DFT results

- orthorhombic GaAl3P3As (space group Amm2, No. 38): DSH calculated width of the largest electronic gap close to E_F 2.086 eV, calculated E_LUMO − E_HOMO 2.086 eV
- fergusonite YNbO4 (space group C2/c, No. 15), Sb-on-Y substitution (Sb_Y), 1/4 substitution: DD-PBE0 calculated width of the largest electronic gap close to E_F 4.103 eV, calculated E_LUMO − E_HOMO 4.103 eV; vs expt.: undoped YNbO4 (C2/c): band gap 4.1 eV
- rhombohedral Y2LuAlO6 (space group R-3, No. 148): DFT-LDA calculated width of the largest electronic gap close to E_F 4.019 eV, calculated E_LUMO − E_HOMO 4.019 eV
- rhombohedral Al7As6Sb (space group R3m, No. 160), neutral Al monovacancy (V_Al) (site 2 of 7), calculated in a cell of 42 atoms: GGA-PBEsol calculated width of the largest electronic gap close to E_F 0.314 eV, calculated E_LUMO − E_HOMO 0.000 eV
- orthorhombic Hf2TiVO8 (space group Pmmm, No. 47), neutral Hf monovacancy (v_Hf) (site 2 of 2), calculated in a cell of 36 atoms: HSE (remark: doubtful: the result may owe much to the strain of another method's geometry) calculated width of the largest electronic gap close to E_F 2.066 eV, calculated E_LUMO − E_HOMO 2.066 eV
- cubic ZnS, Cr-on-Zn substitution (Cr_Zn), 1/16 substitution: DD-RSH-CAM (remark: doubtful) calculated width of the largest electronic gap close to E_F 2.391 eV, calculated E_LUMO − E_HOMO 2.391 eV; vs expt.: undoped ZnS (cubic, F-43m): band gap 3.8 eV (single crystal)
- CdP2 (space group Pna21), B substituting for P (site 2 of 2), 1 in 16: r²SCAN+rVV10 calculated width of the largest electronic gap close to E_F 0.521 eV, calculated E_LUMO − E_HOMO 0.521 eV; vs expt.: undoped CdP2 (P43212): band gap 2.02 eV (single crystal, 293 K)
- monoclinic Cs3BP2 (space group C2/c, No. 15): RS-DDH calculated width of the largest electronic gap close to E_F 2.995 eV, calculated E_LUMO − E_HOMO 2.995 eV
- trigonal ordered CdS0.5Se0.5 (space group P3m1, No. 156): GGA-PBEsol calculated width of the largest electronic gap close to E_F 0.621 eV, calculated E_LUMO − E_HOMO 0.621 eV
- monoclinic Sn3Ge3Se4Te2 (space group Cm, No. 8): HSE calculated width of the largest electronic gap close to E_F 0.525 eV, calculated E_LUMO − E_HOMO 0.525 eV
- BaGe3Se4 (space group Pm), Te substituting for Se (site 4 of 4), 1 in 16: optB86b-vdW (remark: doubtful: the cells may differ in a second way, such as a distortion that only some of them made, so their differences needn't come from the stated change) calculated width of the largest electronic gap close to E_F 0.623 eV, calculated E_LUMO − E_HOMO 0.623 eV
- monoclinic CsKIn2I4 (space group P2/m, No. 10), neutral Cs antisite on the K site (Cs_K), calculated in a cell of 32 atoms: DD-RSH-CAM calculated width of the largest electronic gap close to E_F 3.867 eV, calculated E_LUMO − E_HOMO 3.867 eV
- rhombohedral NaAgTl2F6 (space group R3, No. 146): HSE calculated width of the largest electronic gap close to E_F 3.793 eV, calculated E_LUMO − E_HOMO 3.793 eV
- monoclinic CdZn5SeTe5 (space group Cm, No. 8), neutral Te monovacancy (V_Te) (site 2 of 5), calculated in a cell of 36 atoms: HSE (remark: doubtful: the step to a band edge, which was taken from another method's bands, may not hold here) calculated width of the largest electronic gap close to E_F 1.992 eV, calculated E_LUMO − E_HOMO 1.992 eV
- HfTiSSe3, neutral Ti antisite on the Hf site (Ti_Hf) in a sheet, calculated in a cell of 36 atoms: HSEsol calculated width of the largest electronic gap close to E_F 0.630 eV, calculated E_LUMO − E_HOMO 0.630 eV
- ScAlN2 (space group Pmc21), neutral Al interstitial, 32-atom cell: RS-DDH (remark: doubtful: the moment doesn't fit the electron count, so bands are partly filled on this k-mesh) calculated width of the largest electronic gap close to E_F 2.031 eV, calculated E_LUMO − E_HOMO 0.000 eV, cell spin magnetic moment 1.25 μ_B, maximum atom-resolved spin moment 0.086 μ_B
- tetragonal MgAg2TiSe4 (space group I-4, No. 82), neutral Ti antisite on the Mg site (Ti_Mg), calculated in a cell of 32 atoms: PBE0 (remark: doubtful) calculated width of the largest electronic gap close to E_F 1.575 eV
- CsAgBr2Cl (space group I4/mmm), Se substituting for Cl, 1 in 6: r²SCAN calculated width of the largest electronic gap close to E_F 2.033 eV, calculated E_LUMO − E_HOMO 0.000 eV
- LiNbO3-type ZnTiO3 (space group R3c): HSE calculated width of the largest electronic gap close to E_F 4.571 eV, calculated E_LUMO − E_HOMO 4.571 eV; vs expt.: ZnTiO3 (R-3): band gap 3.1 eV
- orthorhombic Ga3BP4 (space group Amm2, No. 38), Ge-on-B substitution (Ge_B), 1/4 substitution: HSE calculated width of the largest electronic gap close to E_F 0.879 eV, calculated E_LUMO − E_HOMO 0.000 eV
- Ge2SiN4 (space group I-42d), Al substituting for Ge, 12.5% Al: r²SCAN calculated width of the largest electronic gap close to E_F 3.028 eV, calculated E_LUMO − E_HOMO 0.000 eV
- orthorhombic perovskite SrHfO3 (space group Pnma, No. 62): GW (G0W0@HSE06) calculated width of the largest electronic gap close to E_F 6.388 eV, calculated E_LUMO − E_HOMO 6.388 eV; vs expt.: SrHfO3 (Pnma): band gap 6.1 eV (film, spectroscopic ellipsometry)
- monoclinic Cd2Hg2ZnS5 (space group Cm, No. 8), neutral Cd monovacancy (V_Cd) (site 1 of 2), calculated in a cell of 50 atoms: r²SCAN calculated width of the largest electronic gap close to E_F 0.980 eV, calculated E_LUMO − E_HOMO 0.000 eV
- tetragonal Cs2GeF2Cl4 (space group I4/mmm, No. 139), Al-on-Ge substitution (Al_Ge), 1/4 substitution: DD-PBE0 (remark: doubtful: the k-mesh, or the interpolation on it, may be too coarse) calculated width of the largest electronic gap close to E_F 4.845 eV
- rhombohedral La3SeO3 (space group R-3, No. 148): SCAN0 calculated width of the largest electronic gap close to E_F 2.849 eV, calculated E_LUMO − E_HOMO 1.462 eV
- scheelite-type CaMoO4 (space group I41/a), Co substituting for Mo, 1 in 4: HSE (remark: doubtful) calculated width of the largest electronic gap close to E_F 2.068 eV; vs expt.: undoped CaMoO4 (I41/a): band gap 4.76 eV (single crystal, optical absorption edge)
- orthorhombic AgNCO (space group Cmcm, No. 63), Fe-on-Ag substitution (Fe_Ag), 1/8 substitution: HSE calculated width of the largest electronic gap close to E_F 1.264 eV, calculated E_LUMO − E_HOMO 1.264 eV, cell spin magnetic moment 3 μ_B, maximum atom-resolved spin moment 2.877 μ_B; vs expt.: undoped AgNCO (Cmcm): optical gap 4.0 eV (optical)
- orthorhombic ZrTiGe2O8 (space group Cmm2, No. 35), Sb-on-Ge substitution (Sb_Ge) (site 1 of 2), 1/4 substitution: HSE calculated width of the largest electronic gap close to E_F 2.190 eV, calculated E_LUMO − E_HOMO 1.539 eV, cell spin magnetic moment 1 μ_B, maximum atom-resolved spin moment 0.718 μ_B
- orthorhombic K2HN3C3O3 (space group Cmcm, No. 63), Si-on-C substitution (Si_C) (site 2 of 2), 1/6 substitution: mBJ calculated width of the largest electronic gap close to E_F 5.784 eV, calculated E_LUMO − E_HOMO 5.784 eV; vs expt.: undoped K2HN3C3O3 (Cmcm): optical gap 4.94 eV (UV absorption cut-off edge)
- NaBa3SbO6 (space group R-3c): HSE calculated width of the largest electronic gap close to E_F 4.676 eV, calculated E_LUMO − E_HOMO 4.676 eV
- BaGa2O4 (space group Ama2): DD-r²SCANH calculated width of the largest electronic gap close to E_F 6.376 eV, calculated E_LUMO − E_HOMO 6.376 eV
- monoclinic Bi3SbSTe5 (space group Cm, No. 8): MS0 calculated width of the largest electronic gap close to E_F 0.355 eV, calculated E_LUMO − E_HOMO 0.355 eV